Simulation summary

Crystal	Symmetry	Case	Functional	Result	expt.
PtMn2Ba4O10	Cmce	-	DFT-HSE06	computed least direct gap 3.25 eV; computed band gap with spin-orbit coupling 3.11 eV	-
CdBaK2As2	Pmc2_1	-	r²SCAN+rVV10	field gradient Vzz (Ba) 6.97 ×10²¹ V/m²; field gradient's asymmetry (Ba) 0.09; quadrupole coupling size (Ba) 39.8 MHz; highest NQR line (Ba) 19.9 MHz; field gradient Vzz (Cd) -5.35 ×10²¹ V/m²; field gradient's asymmetry (Cd) 0.54	-
Sc3TiCu2	P4mm	-	DFT-r2SCAN	interband ε2 (0.5 eV) 53; interband ε2 (0.75 eV) 52; interband ε2 (1 eV) 37; interband ε2 (1.25 eV) 23; interband ε2 (1.5 eV) 19; interband ε2 (2 eV) 14	-
vanadium sesquioxide	P-1	-	r²SCAN+U shifted to the HSE06 gap	refractive index at 589 nm (at 57° from b) 2.28; refractive index at 589 nm (perpendicular to the ab plane) 2.56; refractive index at 589 nm (at 28° from a) 2.80	-
HfGeSe4	Cmc2_1	-	r²SCAN+rVV10	elastic constant (C11) 122 GPa; elastic constant (C12) 15.7 GPa; elastic constant (C13) 15.6 GPa; elastic constant (C22) 32.2 GPa; elastic constant (C23) 16.2 GPa; elastic constant (C33) 77.8 GPa	-
LiTl3F4	Pmn21	-	DFT-r2SCAN	mean Bader basin volume (Li) 3.0 Å³; mean Bader basin volume (Tl) 29.7 Å³; mean Bader basin volume (F) 15.7 Å³	-
RhPdLiF6	P-31c	-	DFT-r2SCAN	formation energy -2.01 eV per atom	-
HAsTeO5	P21/c	-	r²SCAN+rVV10	mean electron effective mass 0.92 electron masses	-
RuNi2Na3O6	C2/m	-	r²SCAN+U	gap slope with pressure -10.6 meV/GPa; computed gap slope with log volume 1.28 eV; computed least direct gap slope with log volume 1.06 eV; log moment slope with log volume 0.21; hydrostatic bulk modulus 121 GPa	-
PuCs2I4Cl2	C2/m	-	r²SCAN+U	nearest neighbours (Pu–Cl) 2.59 Å; nearest neighbours (Pu–I) 3.02 Å; nearest neighbours (Cs–Cl) 3.59 Å	-
YPb2SbO6	C2/m	-	DFT-r2SCAN	formation energy -2.06 eV per atom	-
SnPuCsTe3	P2_1/m	Sn-119 Moessbauer spectrometry	r²SCAN+rVV10	isomer shift against CaSnO3 or SnO2 (Sn) 2.87 mm/s; quadrupole splitting (Sn) 0.82 mm/s; field gradient Vzz (Sn) -9.58 ×10²¹ V/m²; field gradient's asymmetry (Sn) 0.41	-
SrTiO3	P63/mmc	-	DFT-r2SCAN	volume 12.3 Å³ per atom	SrTiO3 (Pm-3m): volume = 11.85 Å³/atom (diffraction)
Cu2AgCsS2	C2/m	-	r²SCAN+rVV10	volume 27.3 Å³ per atom	-
ScTiAu4Al2	P4/mmm	-	DFT-r2SCAN	shear modulus 31.5 GPa; Young's modulus 87.9 GPa; Poisson ratio 0.40; density 11.4 g/cm³; hydrostatic bulk modulus 142 GPa; universal anisotropy index 3.5	-
AlPdRuTi	P4mm	-	DFT-r2SCAN	wavelength (dip in reflectance) 540 nm; reflectance (dip in reflectance) 47 %	-